## Ca2PdRh (No. 225)
PET-OMat-S (machine-learned potential) results
speed of sound (longitudinal, polycrystalline): 3.897 km s⁻¹
speed of sound (shear waves, polycrystal): 1.848 km s⁻¹
Debye characteristic temperature from elastic data: 224.5 K

## BaTaNbO6 (Cm), +1.5% uniaxial strain along [001]
RS-DDH results
calculated band gap: 6.08 eV

## Pb2MgS3 (P-3m1)
PET-OMat-S (machine-learned potential) results
lowest zone-center optical phonon frequency (negative if imaginary): 51.72 1/cm

## ordered PbHgS1.5Se0.5 (No. 166)
PET-OMAD-S (machine-learned potential) results
lowest zone-center optical phonon frequency (negative if imaginary): -94.67 1/cm

## GaAl2SbP2 (No. 8)
DFT-r2SCAN results
remark: doubtful
average electron effective mass: 0.36 m₀

## CaNb2O6 (No. 12), (001) in-plane biaxial strain of -1%
BEEF-vdW results
elastic strain energy: 1.946 meV per atom
avg. in-plane stress (+ = tension): -1.972 GPa

## Nb2GaC (No. 160)
DFT-r2SCAN results
a: 3.115 Å
cell parameter along the c axis: 20.57 Å
mass density: 7.709 g/cc
average distance from each atom to its closest neighbor: 2.343 Å
expt.: Nb2GaC (P63/mmc): density 7.73 g/cm³

## LaFeGe3 (No. 107), (001) in-plane biaxial strain of -0.75%
DFT-HSE06 results
cell volume per atom: 18.3 Å3/atom
expt.: unstrained LaFeGe3 (I4mm): volume 19.01 Å³/atom (295 K, diffraction)